Compound; Symmetry; Case; measured; Functional; Calculated band gap [eV]
rock-salt NaBr; Fm-3m; -; band gap = 7.1 eV; GW (G0W0 from PBE); 6.76
calcite (calcium carbonate); -; -; -; HSE06@PBE; 7.19
rocksalt strontium monosulfide; -; at a pressure of 4 GPa; SrS (Fm-3m) at ambient pressure: band gap = 4.1 eV; HSE06; 3.25
dipotassium selenide (K₂Se); Fm3̄m; at the lattice parameters of K₂Te; -; GW (G0W0 from PBE); 3.26